First-principles data

Calculations on NaAgF2 (C2/m) with DFT-LDA yield a mean electron effective mass of 0.91 m_e. With hybrid DFT (HSE06), we obtain for NbTi4HfN6 (P4mm, #99) a density of states within about 0.4 eV of the Fermi level of 0.312 states/eV per atom. Calculations on a neutral Ga vacancy (site 2 of 8) in Ga8P5As3 (P3m1) (48-atom cell, from the pure elements) with MACE-MPA-0+D3(BJ) (machine-learned potential) yield a formation energy of 3.5 eV. With PET-OMAD-S (machine-learned potential), we obtain for Ca incorporated on the Sn sublattice in SnAu5 (R32, #155) (1 in 4) a substitution energy of -1.7 eV. Calculations on Sn3GeO6 (R3, #146) with hybrid DFT (HSE06) yield an onset of strong absorption (10 per μm) of 3.878 eV, a reflectance at 589 nm of 12.87 %, a refractive index at 589 nm of 2.119, an extinction coefficient at 589 nm of 0.000, a refractive index at 193 nm of 1.831 and an extinction coefficient at 193 nm of 0.821. Calculations on a (001)-oriented surface of FeSi-type GaPd (14.6 Å film) with HSEsol (remark: doubtful: it includes the strain energy of another functional's geometry) yield a surface energy of 1.3 J/m2. With hybrid DFT (HSE06), we obtain for Sb incorporated on the Sn sublattice in SnFe2ScO6 (R3, #146) (1 in 4) (remark: doubtful: it includes the strain energy of another functional's geometry) a substitution energy of 1.8 eV. Measurements on undoped CdSiAs2 (I-42d) find a band gap of 1.6 eV. Calculations on Cl incorporated on the As sublattice in chalcopyrite cadmium silicon arsenide (1 in 16) with r2SCANh yield a calculated widest gap near the Fermi level of 1.094 eV and a calculated gap between filled and empty levels of 1.094 eV.